Relaxed structures from a DFT study of interstitial Ru in ZrO2 (P21/c)

They can include metastable forms and reference structures, such as a clean host or a free molecule. Learned potentials proposed many of the starting structures, and made any amorphous part.

A periodic cell (O48RuZr24, charge +5, net moment 3 μB), relaxed in DD-RSH-CAM with forces of up to 0.15 eV/Å left:
73
Lattice="6.0144 -5.2253 -5.2696 6.0144 5.2253 -5.2696 3.4302 0 10.5104" pbc="T T T"
O 8.486 0.89 -7.082
Zr 10.126 -0.265 -6.743
O 8.982 -1.792 -6.03
O 10.952 1.193 -5.338
O 6.786 4.342 -5.295
O 11.34 -1.396 -5.187
O 6.222 -1.2 -5.225
O 8.018 -3.613 -4.472
O 8.192 1.785 -4.533
Zr 9.976 2.674 -4.162
Zr 9.856 -2.382 -4.124
Zr 7.047 0.258 -3.819
Zr 12.108 0.157 -3.743
Zr 6.569 -4.936 -3.493
O 8.688 -0.897 -3.481
O 10.549 1.306 -2.75
O 5.405 1.327 -2.735
O 5.19 -3.824 -2.648
O 5.97 -1.409 -2.645
O 5.755 3.891 -2.559
O 10.99 -1.353 -2.52
O 7.657 -4.378 -1.88
O 7.709 0.882 -1.914
O 12.855 0.889 -1.887
Zr 4.591 -0.296 -1.801
O 2.438 0.793 -1.707
Zr 14.552 -0.153 -1.605
Zr 9.408 -0.229 -1.531
Zr 6.633 2.467 -1.175
Zr 6.544 -2.852 -1.039
O 8.237 3.51 -0.905
O 8.245 -1.748 -0.808
O 3.142 -1.619 -0.821
O 10.042 1.266 -0.148
Ru 2.572 -0.004 -0.012
O 4.373 0.876 0.002
O 5.486 -1.371 0.054
O 10.562 -1.273 0.096
O 7.069 1.702 0.663
O 7.3 -3.562 0.77
O 12.359 1.741 0.756
Zr 8.968 -2.384 1.072
Zr 8.945 2.79 1.067
Zr 11.196 0.222 1.479
Zr 6.052 0.145 1.553
O 2.707 -0.8 1.684
O 7.749 -0.897 1.835
O 7.77 4.273 1.829
O 12.895 -0.889 1.861
O 9.68 -3.878 2.497
O 9.614 1.345 2.468
O 4.492 1.359 2.537
O 4.909 -1.355 2.721
O 10.055 -1.313 2.698
O 10.097 3.859 2.68
O 6.82 0.945 3.389
Zr 8.496 -0.164 3.691
Zr 3.447 -0.148 3.735
Zr 5.621 -2.849 4.145
Zr 10.628 -2.681 4.109
Zr 5.645 2.428 4.15
Zr 10.748 2.375 4.072
O 7.29 -1.671 4.447
O 7.52 3.516 4.554
O 4.111 1.266 5.123
O 9.264 1.388 5.135
O 9.103 -3.861 5.163
O 4.464 -1.274 5.364
O 6.352 1.708 6.122
Zr 8.045 -2.38 6.256
Zr 7.957 2.752 6.392
Zr 5.128 0.141 6.752
O 6.933 -0.854 7.098
